Computed values

formula, symmetry, system, observed, functional, remark, result
InCu3O2, R-3m, "(0001) surface, 13.0 Å film", -, BLYP, doubtful: it includes the strain energy of another functional's geometry, γ_surf -0.04 J m-2
TlBiSSe, C2/m, "(100) surface, 7.5 Å film", "bulk TlBiSSe (trigonal layered, hexagonal setting, S/Se disordered, R-3m): band gap 0.03 eV (2 K, infrared magneto-transmission)", DFT-PBE, -, calculated minimum direct energy gap 1.196 eV
PbSbAsO6, P-31c, -, -, DFT (LDA), -, CBM effective mass 0.37 m_0
Al2Cl3F3, Fmmm, -, -, SevenNet-l3i5 (machine-learned potential), -, cell volume per atom 17.6 Å3/atom
Ga2BAs3, P3m1, "(11-20)-oriented surface, 3.9 Å film", -, hybrid DFT (HSE06), -, valence band maximum below the vacuum level 5.89 eV
Na4Zn3HgAs4, I-42m, -, -, DFT (r2SCAN), -, directionally averaged hole effective mass (harmonic mean) 0.155 m_0; mixing energy relative to NaZnAs and NaHgAs in the P4/nmm structure 12.09 meV per atom
Zn3Cd2HgS6, Pm, -, -, DFT-PBEsol, -, volumetric mass density 5.127 g/cm^3; nearest-neighbor distance averaged over all atoms 2.383 Å; a 6.903 Å; unit-cell edge length b 3.937 Å; cell parameter along the c axis 9.700 Å; conventional unit cell angle β 91.04 °
ZrS2, P21/c, "(001) surface, 12.4 Å film", "bulk ZrS2 (1T octahedral layered, P-3m1): band gap 1.68 eV", HSE06@PBE, -, calculated energy band gap 2.02 eV
α-germanium monotelluride, R3m, -, formation enthalpy -33.5 kJ/mol, PW91, -, heat of formation -0.10 eV atom⁻¹
AlInO3, R3c, -, -, PBEsol+D3, -, calculated energy band gap 2.51 eV
Ba2CaB2O6, C2/m, -, -, HSE06@PBE, -, calculated energy band gap 6.00 eV
Cd2Mn3Te5, R3m, "(11-20)-oriented surface, 4.5 Å film", -, DFT-PBEsol, not the ground state, electron affinity (EA) 4.24 eV
MnSbS2Br, C2/m, "(010)-oriented surface, 5.7 Å film", -, DFT-PBEsol, -, nearest-neighbor distance averaged over all atoms 2.437 Å; vertical distance between the film's topmost and bottommost nuclei 3.890 Å; shortest interatomic distance 2.358 Å
Cd2Zn2SeS3, Fmm2, -, -, PW91, doubtful: it includes the strain energy of another functional's geometry, mixing energy relative to CdZnS2 and CdZnSe2 in the P-4m2 structure 4.186 meV per atom
hexagonal cadmium telluride, -, "(11-20)-oriented surface, 4.7 Å film", "CdTe (P63mc): band gap 1.47 eV (film, UV-Vis absorption)", HSE06@PBE, -, calculated energy band gap 2.87 eV
LaSi2TaO8, I-4m2, -, -, MACE-MPA-0 (machine-learned potential), -, elastic constant C44 54.83 GPa
Ti2CN, R-3m, -, -, AM05, -, DOS within ~0.4 eV of E_F 0.302 states/eV per atom
NiCu, P-6m2, "(11-20)-oriented surface, 7.4 Å film", -, DFT (LDA), -, work function Φ 4.92 eV
TiMoAl6, C2/m, "neutral N interstitial, 24-atom cell", -, DFT-PBE, -, DOS within ~0.4 eV of E_F 0.362 states/eV per atom
Hf2MoWO10, Cm, -, -, DFT (r2SCAN), -, heat of formation -2.74 eV atom⁻¹
polar orthorhombic hafnium dioxide, Pca21, "(100)-oriented surface, 5.2 Å film", -, DFT-PBEsol, "doubtful: the cells may differ in a second way, such as a distortion that only some of them made, so their differences needn't come from the stated change", γ_surf 1.43 J m-2
PtHgIn, P3m1, "Si on the In site (Si_In) (site 3 of 3), 1 in 12", -, DFT (r2SCAN), doubtful: it includes the strain energy of another functional's geometry, substitutional energy 0.46 eV
SrSi2 (strontium disilicide), P4132, "(001)-oriented surface, 8.1 Å film", -, DFT-PBEsol, -, γ_surf 0.96 J m-2
NiAl (nickel monoaluminide), R-3m, "(11-20)-oriented surface, 4.1 Å film", -, DFT-PBEsol, -, DOS within ~0.2 eV of E_F 0.908 states/eV per atom